DFT results

r2SCAN meta-GGA gives NaAlSn2O6 (R3) a volume of 11.2 Å³/atom. r2SCAN+rVV10 gives 1T-GeTe$_{2}$ a volume of 27.2 Å³/atom. DFT-LDA gives Al$_{5}$As$_{2}$Sb$_{3}$ (Imm2) a volume of 25.8 Å³/atom. DFT (PBEsol) gives Pd$_{2}$TiHf$_{3}$ (P4mm) (under biaxial strain of -2.4% in the (001) plane) a volume of 17.9 Å³/atom. PET-MAD-S 1.6 (machine-learned potential) predicts that InHf$_{4}$PC$_{2}$ (P$\bar{6}$m2) has a volume of 16.3 Å³/atom. r2SCAN meta-GGA predicts that NiAuSn (I4/mmm) (-1.5% uniaxial strain along [100]) has a volume of 17.2 Å³/atom. vdW-DF-C09 predicts that In2Bi2Te5 (P-3m1) has a volume of 32.3 Å³/atom. HSE06 hybrid DFT gives Pt$_{4}$ZrMg$_{2}$Ge (P4/mmm) a volume of 16.1 Å³/atom. HSEsol gives Al$_{4}$N$_{3}$P (Pmm2) a volume of 12.2 Å³/atom. r2SCAN+D3(BJ)-ATM gives PdPtHfMg (F$\bar{4}$3m) a volume of 16.8 Å³/atom. SevenNet-l3i5 (machine-learned potential) predicts that Al$_{3}$Co$_{2}$Sr (P6/mmm) has a volume of 17.2 Å³/atom. PET-MAD-S 1.6+D3(BJ) (machine-learned potential) predicts that V$_{2}$ScK$_{3}$O$_{8}$ (P$\bar{3}$m1) has a volume of 15.0 Å³/atom. As measured, it has a volume of 15.36 Å³/atom (293 K, diffraction). r2SCAN meta-GGA predicts that Co$_{3}$Ir$_{5}$ (P4/mmm) has a volume of 13.1 Å³/atom. r2SCAN meta-GGA predicts that Zr2VB4 (Immm) (+1.2% biaxial strain in the (001) plane) has a volume of 11.2 Å³/atom. r2SCAN-L gives MgCdZnO3 (P3m1) (-1.5% uniaxial strain along [1-100]) a volume of 13.3 Å³/atom. DFT-LDA gives HgCd3S3Se (R3m) a volume of 25.1 Å³/atom. AM05 predicts that Pb5SnS5Se (P3m1) (+1.2% biaxial strain in the (0001) plane) has a volume of 26.2 Å³/atom. SevenNet-0 (machine-learned potential) predicts that NiAs-type MgTe (P6$_{3}$/mmc) has a volume of 27.0 Å³/atom. In the lab, MgTe (P63mc) shows a volume of 33.00 Å³/atom (diffraction). WC predicts that rock salt BaTe (under biaxial strain of -1.5% in the (001) plane) has a volume of 41.0 Å³/atom. When unstrained BaTe (Fm-3m) is measured, the volume is 42.62 Å³/atom (diffraction). SOGGA predicts that zinc blende CoN has a volume of 9.2 Å³/atom. HISS predicts that InIr$_{2}$Sc$_{3}$ (P4/mmm) has a volume of 18.6 Å³/atom. SevenNet-l3i5+D3(BJ) (machine-learned potential) predicts that Al2Ge4O11 (P-1) has a volume of 13.9 Å³/atom. SCAN+rVV10 gives PbAg$_{2}$SrCl$_{6}$ (R$\bar{3}$) (at 4.5 gigapascals) a volume of 24.4 Å³/atom. r2SCAN meta-GGA predicts that RbTcF6 (Fm-3m) has a volume of 25.6 Å³/atom. MACE-MPA-0 (machine-learned potential) predicts that Ta2W2CN3 (P3m1) has a volume of 10.5 Å³/atom. optB88-vdW gives Al$_{3}$InPAs$_{3}$ (Pmm2) (uniaxial strain ε = -1% along [010]) a volume of 24.1 Å³/atom. DFT (PBEsol) predicts that PbSr$_{4}$Te$_{5}$ (I4/m) has a volume of 35.6 Å³/atom. OFR2 predicts that CaCu$_{2}$GeSe$_{4}$ (I$\bar{4}$2m) has a volume of 23.5 Å³/atom. DFT (PBEsol) predicts that PdLiRbF$_{6}$ (P312) has a volume of 16.3 Å³/atom. N12 predicts that Ca$_{2}$BaS$_{3}$ (Immm) has a volume of 25.6 Å³/atom. r2SCAN meta-GGA predicts that GaCu$_{2}$Ti (F$\bar{4}$3m) has a volume of 13.4 Å³/atom. HSE06 hybrid DFT gives Sn$_{3}$Zn$_{4}$GeN$_{8}$ (P1) (at 15 gigapascals) a volume of 11.9 Å³/atom.